{"compound": "YMn6Ge6", "space_group": "P6/mmm", "method": "PBEsol+SOC", "density of states within about 0.4 eV of the Fermi energy [states/eV per atom]": 0.568, "max. atomic spin moment ms [μ_B]": 2.071, "maximum on-site orbital magnetic moment (absolute value) [μ_B]": 0.024, "observed": "ordered moment = 1.98 μB (for Mn, 2 K, neutron diffraction)"}